At the r2SCAN level, Ni5AgCu4Al2 (No. 8) shows a ΔEf of -0.17 eV atom⁻¹.
According to r2SCAN+rVV10, Ca2Ni4AgAs3 (No. 115) has a calculated bandgap of 0.00 eV.
According to r2SCAN+rVV10, HfSSe (No. 6) has a ΔEf of -1.72 eV atom⁻¹.
According to r2SCAN, Sn4CdS4Te (No. 87) has an average volume per atom of 26.1 Å^3/atom.
At the PET-OMat-S (machine-learned potential) level, RuCo (No. 51) shows a frequency of the lowest Γ-point optical mode (negative values denote imaginary frequencies) of 140.2 cm⁻¹.
At the WC level, CaPdSn6 (No. 123) shows a ΔEf of -0.27 eV atom⁻¹.
At the r2SCAN level, Ca3Al3Sn2SbO14 (No. 150) shows a calculated smallest direct gap of 3.315 eV.
At the r2SCAN level, BaCaNH (No. 186) (+1.2% [0001] uniaxial strain) shows an average volume per atom of 19.5 Å^3/atom.
According to r2SCAN, Rb5CuAs2 (No. 166) has an electron effective mass m* of 0.22 mₑ.
At the AM05 level, Fe8Co4SnGe3 (No. 215) shows a density of states within about 0.4 eV of the Fermi energy of 0.773 states/eV per atom, a spin polarization P close to the Fermi level of -17.87 % and a highest spin moment of any atom of 2.687 Bohr magnetons.
According to PBEsol, MgZn2Se3 (No. 119) has an average volume per atom of 23.6 Å^3/atom.
At the PBEsol level, BaMn2NP (No. 63) (under 5 GPa) (remark: not the ground state) shows a total magnetic moment per atom of 0.41 μ_B/atom.
According to HSE06, aluminium diboride (AlB2) (No. 191) (-1% [1-100] uniaxial strain) has a calculated bandgap of 0.00 eV.
At the TASK level, SnCl2F (I4/mmm) shows an electron effective mass m* of 0.33 mₑ.
According to r2SCAN, elpasolite Cs2KGaF6 (+2% [001] uniaxial strain) has an electron effective mass m* of 0.48 mₑ.
At the PBEsol level, MnFe4Pt15 (No. 123) shows a ΔEf of -0.21 eV atom⁻¹.
At the r2SCAN level, barium orthovanadate (Ba3V2O8) (No. 166) (uniaxially strained by +1% along [1-100], zero transverse strain) shows a mean nearest-neighbor separation of 1.933 Å, a shortest V nearest-neighbour distance of 1.704 Å and a distance from vanadium to the furthest atom in its first coordination sphere of 1.724 Å.
According to HSE06, MnCuCo4Sn2 (P4/mmm) (remark: doubtful: the cell isn't fully relaxed) has a total magnetic moment per atom of 1.35 μ_B/atom.
According to PET-OMat-S (machine-learned potential), Zr4TaC5 (No. 87) has a frequency of the lowest Γ-point optical mode (negative values denote imaginary frequencies) of 138.0 cm⁻¹.
At the r2SCAN level, LaGaB2O6 (No. 148) shows a bulk modulus B of 162 GPa.
At the PBEsol level, Ca2IrO4 (No. 123) shows a density of states within about 0.4 eV of the Fermi energy of 0.703 states/eV per atom.
According to AM05, TiPdSi2 (No. 47) has a density of states within about 0.2 eV of the Fermi energy of 0.463 states/eV per atom and a mean Fermi velocity ⟨vF⟩ of 4.432 10⁵ m/s.
At the r2SCAN level, TaSi2 (C2/m) (-1% uniaxial strain along [001]) shows an average volume per atom of 16.2 Å^3/atom. Experiment gives unstrained TaSi2 (P6422) a volume of 14.47 Å³/atom (diffraction).
At the MS1 level, thortveitite (Sc2Si2O7) (C2/m) shows a ΔEf of -3.32 eV atom⁻¹.